DFT results

In3GaS4Te2 in P1
functional: PET-OMat-S (machine-learned potential)
enthalpy of formation: -0.5 eV per atom

Mo3Nb5 in #123
functional: HSEsol+SOC
volume: 16 Å³ per atom

In2Ti6ON in #225
functional: r2SCAN meta-GGA
near-Fermi-level density of states (DOS, window half-width ≈ 0.4 eV): 0.808 states/eV per atom
spin polarization P close to the Fermi level: 30.54 %
largest atomic spin magnetic moment: 0.580 μB

MgO in #186, at the lattice parameters of ZnO
functional: r2SCAN meta-GGA
mean NN distance: 1.969 Å
mean distance between the magnesium site and the 4 closest atoms: 1.972 Å

InAgCl4 in #82, external pressure of 3 GPa
functional: HISS+SOC
remark: without LO-TO splitting
highest Γ-point phonon frequency: 337 1/cm

VTaW2C2 in #8
functional: MS-PBEl
near-Fermi-level density of states (DOS, window half-width ≈ 0.2 eV): 0.575 states/eV per atom

ZnAsSe in P-3m1
functional: PET-MAD-S 1.6 (machine-learned potential)
elastic constant C11: 92.79 GPa
elastic constant C12: 38.31 GPa
elastic constant C13: 12.37 GPa
elastic constant C33: 42.51 GPa
elastic constant C44: -1.75 GPa

Sn2Co in #140, -1.2% [100] uniaxial strain
functional: HSE06 hybrid DFT
volume: 18 Å³ per atom
measured: unstrained Sn2Co (I4/mcm): volume = 18.42 Å³/atom (diffraction)

Ba2SbZnN in #123
functional: DFT (PBEsol)
density ρ: 5.771 g/cm³
mean NN distance: 2.712 Å
a: 5.539 Å
c lattice constant: 4.463 Å
mean distance between the antimony site and the 2 closest atoms: 2.231 Å

MgCa5 in #123
functional: DFT-LDA
remark: doubtful: it relaxed to a cell whose proportions differ from the given one's by over 8%
volume: 35 Å³ per atom

Al3Ga2InAs4Sb2 in #8, +1.5% [100] uniaxial strain
functional: r2SCAN meta-GGA
minimum optical phonon frequency ω_min at the Γ point (imaginary modes negative): 46.42 1/cm

ordered In0.5Ga0.5AlO3 in #148, uniaxial ε_[0001] = +1%, ε_⊥ = 0
functional: PET-OMAD-S (machine-learned potential)
elastic strain energy: 0.879 meV/atom
axial stress under uniaxial loading (tensile positive): 2.613 GPa

NiCoO2 in R-3m, +3.6% biaxial strain in the (0001) plane
functional: HSE06 hybrid DFT
volume: 10 Å³ per atom

AlRhRuTi in #216
functional: r2SCAN meta-GGA
polycrystalline longitudinal elastic wave velocity v_l: 6.973 km/s
transverse acoustic velocity v_T in polycrystalline form: 4.005 km/s
θ_D^el: 551.5 K

BAlAs2 in #25
functional: HSE06 hybrid DFT
volume: 18 Å³ per atom

MoO3 in #173
functional: B1WC
calculated minimum direct band gap: 3.904 eV
measured: MoO3 (orthorhombic alpha-MoO3, Pnma): smallest direct gap = 3.2 eV (nanostructure, diffuse reflectance spectroscopy)

W2P3 in #187
functional: vdW-DF
remark: without LO-TO splitting
highest Γ-point phonon frequency: 513 1/cm

alpha-B, external pressure of 10 GPa
functional: DFT (PBEsol)
elastic constant C33: 670.7 GPa
elastic constant C44: 211.8 GPa
ν (Hill average): 0.165
polycrystalline longitudinal elastic wave velocity v_l: 14.50 km/s
transverse acoustic velocity v_T in polycrystalline form: 9.186 km/s
θ_D^el: 1583 K
measured: B (phase not stated) at ambient pressure: Poisson's ratio = 0.089, longitudinal speed of sound = 13.9 km/s, transverse speed of sound = 9 km/s, Debye temperature = 1250 K

Al2Co3Ge2 in #71
functional: AM05
near-Fermi-level density of states (DOS, window half-width ≈ 0.2 eV): 0.481 states/eV per atom

AuLiO2 in #12
functional: HSE06+BSE
median optical transition energy: 6.719 eV

ordered Cd0.25Zn0.75Se0.25Te0.75 in #160, external pressure of 8 GPa
functional: r2SCAN meta-GGA
remark: without LO-TO splitting
highest Γ-point phonon frequency: 255 1/cm

PbGeSi4 in P3m1
functional: DFT (PBEsol)
near-Fermi-level density of states (DOS, window half-width ≈ 0.2 eV): 0.142 states/eV per atom
G_Hill: 37.13 GPa
Young's modulus (Voigt–Reuss–Hill average): 94.21 GPa
elastic constant C11: 117.5 GPa
elastic constant C12: 46.81 GPa
elastic constant C13: 35.56 GPa

ordered InP0.5Sb0.5 in #26
functional: DFT (PBEsol)
calculated VBM–CBM gap: 0.0 eV

V5Ge in #65, external pressure of 10 GPa
functional: r2SCAN meta-GGA
volume: 13 Å³ per atom